Computed values

With DFT (r2SCAN), we obtain for Hf2Sn4Ta2O13 [#20] a mean atomic volume of 15 Å^3/atom.
Calculations on RbSnGe2As3 [Pnma] with DFT (r2SCAN) yield a mean atomic volume of 29 Å^3/atom.
With optB86b-vdW, we obtain for TaSi2P4 [#160] a mean atomic volume of 19 Å^3/atom.
Calculations on RhPS [#146] with r2SCAN+rVV10 yield a mean atomic volume of 15 Å^3/atom.
Calculations on Zn11SiSb9As [#1] with DFT (r2SCAN) yield a mean atomic volume of 23 Å^3/atom.
With r2SCAN+rVV10, we obtain for As2O2Se [P1] a mean atomic volume of 20 Å^3/atom.
Measurements on K2Te (Fm-3m) find a volume of 45.15 Å³/atom (diffraction). With DFT (r2SCAN), we obtain for K2Te [#136] a mean atomic volume of 55 Å^3/atom.
Calculations on Sc2SnO4 [#62] with B3LYP yield a mean atomic volume of 13 Å^3/atom.
In the lab, CuRhO2 (R-3m) shows a volume of 11.71 Å³/atom (diffraction). With DFT (r2SCAN), we obtain for delafossite CuRhO2 [R-3m] a mean atomic volume of 12 Å^3/atom.
With DFT (r2SCAN), we obtain for V2W2O11 [#2] a mean atomic volume of 13 Å^3/atom.
Calculations on PdPt3Se4 [#84] with DFT (r2SCAN) yield a mean atomic volume of 20 Å^3/atom.
Calculations on Ba3Hg3Sb4 [#220] with DFT (r2SCAN) yield a mean atomic volume of 33 Å^3/atom.
As measured, MgCuSn (F-43m) has a volume of 20.09 Å³/atom (diffraction). Calculations on half-Heusler MgCuSn with r2SCAN+rVV10 yield a mean atomic volume of 19 Å^3/atom.
In the lab, P (Cmce) shows a volume of 19.03 Å³/atom (293 K, diffraction). Calculations on A7 P with r2SCAN+rVV10 yield a mean atomic volume of 16 Å^3/atom.
Calculations on BeCrO4 [#82] with r2SCAN+U yield a mean atomic volume of 15 Å^3/atom.
With hybrid DFT (HSE06), we obtain for Cs2WOF6 [#8] a mean atomic volume of 20 Å^3/atom.
In experiments on KGeO(PO4) (Pna21), the volume is 12.42 Å³/atom (diffraction). With DFT (r2SCAN), we obtain for KTP-type KGeO(PO4) a mean atomic volume of 13 Å^3/atom.
In the lab, Ti2CS (P63/mmc) shows a volume of 12.49 Å³/atom (diffraction). Calculations on Ti2CS [P63/mmc] with DFT (r2SCAN) yield a mean atomic volume of 12 Å^3/atom.
Calculations on K2Nd3Te2Se2S [#160] with r2SCAN+rVV10 yield a mean atomic volume of 31 Å^3/atom.
Calculations on YScSe2 [#227] with DFT (r2SCAN) yield a mean atomic volume of 22 Å^3/atom.
As measured, MnSe (F-43m) has a volume of 24.64 Å³/atom (diffraction). With r2SCAN+rVV10, we obtain for zinc-blende MnSe a mean atomic volume of 25 Å^3/atom.
Calculations on Mn2HF3 [#164] with r2SCAN+U yield a mean atomic volume of 13 Å^3/atom.
With DFT (r2SCAN), we obtain for Co5Ir [#189] a mean atomic volume of 11 Å^3/atom.
Calculations on PbYMn2Te8 [P4mm] with r2SCAN+rVV10 yield a mean atomic volume of 32 Å^3/atom.